| compound | space group | system | method | remark | result | observed |
|---|---|---|---|---|---|---|
| CGe2Pb3Si2 | Cm | - | PBEsol | - | volume 24 Å³ per atom | - |
| Rb4CdP2 | R-3m | - | PBEsol | - | volume 39 Å³ per atom | - |
| ZrAg2In | P4mm | - | PBEsol | - | resistivity times mean free path, ρλ (mean over directions) 11.98 10⁻¹⁶ Ω m²; resistivity times mean free path, ρλ (in the basal plane) 12.15 10⁻¹⁶ Ω m²; resistivity times mean free path, ρλ (along c) 11.65 10⁻¹⁶ Ω m²; Poisson's ratio (Hill average) 0.379; longitudinal speed of sound in a polycrystal 4.004 km/s; transverse speed of sound in a polycrystal 1.769 km/s | - |
| CdSiPBi | I212121 | uniaxially strained by +2.4% along [010], zero transverse strain | HSE06 | - | computed band gap 0.2 eV | - |
| Ga3BP4 | Cm | - | r2SCAN | - | volume 18 Å³ per atom | - |
| manganese aluminum boride MAB phase | - | uniaxial strain ∥ [100]: +1% | r2SCAN+rVV10 | - | volume 9 Å³ per atom | unstrained Mn2AlB2 (Cmmm): volume 9.35 Å³/atom (diffraction) |
| Ni3O8 | R-3 | - | PBEsol | not the ground state | bulk modulus 154 GPa | - |
| BaMgIn3 | I-4m2 | - | PBEsol | - | density of states within about 0.2 eV of the Fermi level 0.326 states/eV per atom | - |
| HBr phase III | Cmc21 | at 0.5 GPa | HSE06+D3 | - | longest distance from H to its first shell of neighbours 1.441 Å; change in volume -9.642 % | - |
| Tl2PdHgCl6 | C2/m | - | PET-MAD-S 1.6 (machine-learned potential) | without LO-TO splitting | top optical phonon 358 cm⁻¹ | - |
| SnSe2 | R-3m | at 1.5 GPa | HSE06 | - | computed band gap 0.7 eV | SnSe2 (trigonal, P-3m1) at ambient pressure: band gap 0.97 eV (indirect) |
| B4P3Sb | P3m1 | - | LDA | - | lowest optical phonon at the zone centre (negative if imaginary) 109.4 cm⁻¹ | - |
| V5Ru | Cmmm | under biaxial strain of +1.5% in the (100) plane | PBEsol | - | volume 13 Å³ per atom | - |
| Au2GaAlSe4 | I-42m | - | PET-OMAD-S+D3(BJ) (machine-learned potential) | without LO-TO splitting | top optical phonon 346 cm⁻¹ | - |
| CsRb3K2As2 | P3m1 | uniaxial strain ∥ [0001]: +1% | MS-PBEl | - | computed band gap 0.4 eV | - |
| Ta2WSiC4 | P3m1 | under biaxial strain of -1.6% in the (0001) plane | HSE06 | - | computed band gap 0.0 eV | - |